First-principles data

Q: What does B3LYP give for Ba3P3O10Cl (Pca21)?
A: The calculated bandgap energy is 7.17 eV.

In the lab, KEuGeS4 (P21) shows a band gap of 1.71 eV.
Q: What does HSE06+D3 give for KEuGeS4 (P21)?
A: The calculated bandgap energy is 0.97 eV.

Q: What does LAK give for ilmenite NiTiO3?
A: The calculated bandgap energy is 2.70 eV.

Q: What does CAM-B3LYP give for AsSeI (P21/c) (on the r2SCAN+rVV10 structure)?
A: The calculated bandgap energy is 4.68 eV.

Q: What does RPBE give for CsLaP4O12 (P21)?
A: The calculated bandgap energy is 4.64 eV.

As measured, Pb4(BO3)2(SO4) (P21/c) has a band gap of 4.03 eV (monoclinic).
Q: What does HSE06, corrected for spin-orbit coupling give for Pb4(BO3)2(SO4) (P21/c)?
A: The calculated bandgap energy is 3.98 eV.

Task: estimate the r²SCAN+rVV10 result for CoNb2O6 (Pbcn).
Answer: calculated bandgap energy 1.41 eV

When LiCuVO4 (Imma) is measured, the optical gap is 2.15 eV (single crystal, along b, ellipsometry on cooling).
Task: estimate the HSE06 result for orthorhombic LiCuVO4.
Answer: calculated bandgap energy 3.49 eV

Experimentally, CuCl (F-43m) has a band gap of 3.3 eV (at the zone centre).
Q: What does HSE06 with spin-orbit coupling give for zinc-blende CuCl (F-43m) (on the r2SCAN structure)?
A: The calculated bandgap energy is 2.35 eV.

When BaHgSe2 (Pmc21) is measured, the band gap is 1.56 eV (optical diffuse reflectance spectroscopy).
Q: What does r²SCAN+D4 give for BaHgSe2 (Pmc21)?
A: The calculated bandgap energy is 1.19 eV.

Task: estimate the PBE0 result for defect chalcopyrite ZnGa2S4 (I-4) (on the r2SCAN structure).
Answer: calculated bandgap energy 4.22 eV

Measurements on BaSe (Fm-3m) find a band gap of 3.58 eV.
Task: estimate the DD-RSH-CAM with spin-orbit coupling result for rock-salt BaSe (Fm-3m) (on the r2SCAN+rVV10 structure).
Answer: calculated bandgap energy 3.29 eV

Experiment gives CaSiN2 (Pbca) an optical gap of 4.16 eV (orthorhombic, approximate value, diffuse reflection spectrum).
Q: What does HSE06 give for CaSiN2 (Pbca)?
A: The calculated bandgap energy is 4.76 eV.

Measurements on Ba5In4Te4S7 (Imm2) find a band gap of 2.13 eV (optical absorption edge).
Task: estimate the HSE06 result for Ba5In4Te4S7 (Imm2) (on the r2SCAN+rVV10 structure).
Answer: calculated bandgap energy 2.05 eV

When In(OH)3 (cubic, Im-3) is measured, the band gap is 4.99 eV (powder, UV-vis diffuse reflectance).
Q: What does LDA give for In(OH)3 (R-3)?
A: The calculated bandgap energy is 2.93 eV.

In the lab, Ba4Ga4SnSe12 (P-421c) shows a band gap of 2.16 eV (tetragonal).
Q: What does r²SCANh give for Ba4Ga4SnSe12 (P-421c)?
A: The calculated bandgap energy is 2.53 eV.

When TiS3 (P21/m) is measured, the band gap is 0.9 eV (77 K, photocurrent spectroscopy).
Task: estimate the PBE0 result for TiS3 (P21/m).
Answer: calculated bandgap energy 1.73 eV

In experiments on BiMn2O5 (Pbam), the band gap is 1.2 eV (approximate value).
Task: estimate the SCAN result for BiMn2O5 (Pbam).
Answer: calculated bandgap energy 1.43 eV

Measurements on Ba2YGaTe5 (Cmc21) find a band gap of 1.08 eV (powder, diffuse reflectance).
Task: estimate the CAM-B3LYP result for Ba2YGaTe5 (Cmc21) (on the r2SCAN+rVV10 structure).
Answer: calculated bandgap energy 3.42 eV

Q: What does PBE0 give for NdAlO3 (R-3c) (remark: 4f levels left out)?
A: The calculated bandgap energy is 6.58 eV.

Q: What does B3LYP give for scheelite SrWO4?
A: The calculated bandgap energy is 6.36 eV.

Experiment gives MgWO4 (P2/c) a band gap of 4.06 eV (wolframite, direct, optical absorption).
Task: estimate the RPBE result for huanzalaite (MgWO4).
Answer: calculated bandgap energy 3.32 eV

Experiment gives Ga4SnS7 (Pc) a band gap of 3.1 eV (monoclinic).
Task: estimate the r²SCAN+rVV10 result for Ga4SnS7 (Pc).
Answer: calculated bandgap energy 2.75 eV

Task: estimate the HSEsol result for Ba2V4Te3O18 (C2/c).
Answer: calculated bandgap energy 4.23 eV

Task: estimate the B3LYP result for perovskite KCoF3 (Pm-3m).
Answer: calculated bandgap energy 4.83 eV

Experimentally, Tl4PbTe3 (I4/mcm) has a band gap of 0.19 eV (tetragonal, single crystal, ellipsometry / UV-vis diffuse reflectance).
Task: estimate the HSE06+D3 result for Tl4PbTe3 (I4/mcm).
Answer: calculated bandgap energy 0.16 eV

Task: estimate the B3LYP result for InBr3 (C2/m) (remark: it relaxed far from the starting structure).
Answer: calculated bandgap energy 4.14 eV

As measured, AsI3 (R-3) has a band gap of 2.08 eV (293 K, indirect, optical absorption).
Q: What does HSE06 with spin-orbit coupling give for AsI3 (R-3) (on the r2SCAN+rVV10 structure)?
A: The calculated bandgap energy is 2.44 eV.

As measured, CsCeCdSe3 (Cmcm) has a band gap of 2.4 eV (orthorhombic).
Q: What does r²SCAN0 give for CsCeCdSe3 (Cmcm)?
A: The calculated bandgap energy is 4.06 eV.

As measured, BaSnO3 (Pm-3m) has a band gap of 3.1 eV (perovskite).
Task: estimate the CAM-B3LYP result for cubic BaSnO3 (Pm-3m) (on the r2SCAN structure).
Answer: calculated bandgap energy 5.53 eV

Task: estimate the HSEsol result for monoclinic WO2.
Answer: calculated bandgap energy 0.00 eV

In experiments on MgSiP2 (I-42d), the band gap is 2.03 eV (chalcopyrite, 298 K, pseudodirect, E perpendicular to c, photoconductivity).
Q: What does B3LYP give for chalcopyrite MgSiP2?
A: The calculated bandgap energy is 2.75 eV.